According to r²SCAN, hexagonal NaNbO<sub>2</sub> [P6<sub>3</sub>/mmc] has an atomic volume of 10.9 A^3/atom. In experiments on it, the volume is 11.01 Å³/atom (diffraction). At the r2SCAN+rVV10 level, trigonal AsITe [P3m1] shows a ΔE<sub>f</sub> of -0.12 eV atom⁻¹. According to r²SCAN, monoclinic CaHfO<sub>5</sub>Si [C2/c] has a ΔE<sub>f</sub> of -3.47 eV atom⁻¹. According to r²SCAN, tetragonal GeNi<sub>2</sub>PTb [I4mm] (remark: 4f levels left out) has a calculated E<sub>g</sub> of 0.00 eV.